Computed values

trigonal MoSeS (P-3m1) by GLLB-SC => computed band gap 0.86 eV [expt.: MoSeS (P3m1): optical gap = 1.78 eV (film, 1 layer, 0 K, photoluminescence of the neutral exciton)]